Simulation summary

[LAK] triclinic AlGaMgS₂SeTe (space group #1): cell volume per atom = 26.3 A^3/atom
[r2SCAN] trigonal PbSiSn₂ (space group #156), at 4.5 GPa: frequency of the lowest Γ-point optical mode (negative values denote imaginary frequencies) = 15.27 cm-1
[rMS-RPBEl] triclinic F₄MoN₂ (space group #2), -1.6% uniaxial strain along [100]: magnetic moment per atom = 0.29 μ_B/atom
[r²SCAN+SOC] tetragonal Ga₃P₂Sb (space group #115): calculated band gap = 0.58 eV; vs lab value: Ga3P2Sb (alloy, F-43m): band gap 1.65 eV (film)
[MACE-MPA-0 (machine-learned potential)] monoclinic Pb₄S₃Se₃Sn₂ (space group #12): cell volume per atom = 28.0 A^3/atom
[PBEsol] orthorhombic N₃ScV₂ (space group #71): frequency of the lowest Γ-point optical mode (negative values denote imaginary frequencies) = 107.4 cm-1
[LDA] tetragonal P₂SnZn (space group #115), at 8 GPa: cell volume per atom = 19.9 A^3/atom
[PBEsol on HSE06 bands with spin–orbit coupling] half-Heusler IrNbSn, -0.8% biaxial strain in the (001) plane: Tr(μ_h)/3 at room temperature = 85.48 cm² V⁻¹ s⁻¹, mean μ_p within the strained plane at room temperature = 80.99 cm² V⁻¹ s⁻¹, p-type carrier mobility at room temperature, perpendicular to the plane of applied strain = 94.45 cm² V⁻¹ s⁻¹
[PBEsol] orthorhombic Pb₂S₂SeSn₂Te (space group #47): calculated band gap = 0.00 eV
[PBEsol] Li2PbGeTe2SSe (space group Cm): cell volume per atom = 24.7 A^3/atom
[HSE06+D3(BJ)] monoclinic BrCl₃Sb₄Se₄ (space group #8): calculated band gap = 1.41 eV
[MACE-MPA-0 (machine-learned potential)] tetragonal CdGaZr₄ (space group #97), +1% uniaxial strain along [110]: cell volume per atom = 21.9 A^3/atom
[HSE06] tetragonal COTa₂ (space group #123): formation energy per atom = -0.84 eV atom⁻¹
[HSE06] rhombohedral CrF₆Zn (space group #148), +2.4% uniaxial strain along [0001], other dimensions held: largest single-site spin moment (m_max) = 1.738 μB, strain energy = 1.906 meV per atom, σ (uniaxial, tension positive) = 1.994 GPa
[r²SCAN+SOC] 3R delafossite CuO₂Y, +2% biaxial strain in the (11-20) plane, other dimensions held: strain energy = 12.15 meV per atom, average in-plane normal stress (+ tensile, − compressive) = 6.083 GPa
[PET-MAD-S 1.6 (machine-learned potential)] MgAl2O4 spinel (space group Fd-3m): direction-averaged lattice contribution to the thermal conductivity at room temperature = 33.25 W/m-K, mean κ_lat of the monoisotopic crystal at room temperature = 33.72 W/m-K; vs lab value: thermal conductivity 14.6 W/(m K) (spinel, 298 K)
[HSEsol] cubic FeLaO₃ (space group #221): magnetic moment per atom = 1.00 μ_B/atom; vs lab value: FeLaO3 (orthorhombic perovskite, Pnma): saturation moment per atom 0.0088 μB (single crystal, in a saturating field, weak ferromagnetic moment of canted antiferromagnet, bulk)
[r2SCAN] monoclinic Gd₃RbS₆Tl₂ (space group #12): Poisson's ratio (Voigt–Reuss–Hill average) = 0.255, v_L (polycrystal) = 3.772 km s⁻¹, aggregate shear-wave velocity V_S = 2.164 km s⁻¹, Debye temperature from elastic constants = 238.0 K
[HSE12s] wolframite-type InVO4 (space group P2/c): calculated min. direct gap = 3.388 eV
[PBEsol] CaMgAu2 (space group P4/mmm): frequency of the lowest Γ-point optical mode (negative values denote imaginary frequencies) = 62.59 cm-1
[r²SCAN+D3(BJ)-ATM] orthorhombic Br₃FK₂V (space group #71) (remark: not the ground state): largest single-site spin moment (m_max) = 2.377 μB
[PBEsol] tetragonal Ag₇Co (space group #139), on the lattice of CoPd7: magnetic moment per atom = 0.17 μ_B/atom
[r2SCAN] trigonal CaCo₂O₆ (space group #162) (remark: without LO-TO splitting): highest Γ-point phonon frequency = 685 cm-1
[HSE06] orthorhombic BiTa₅ (space group #65): calculated band gap = 0.00 eV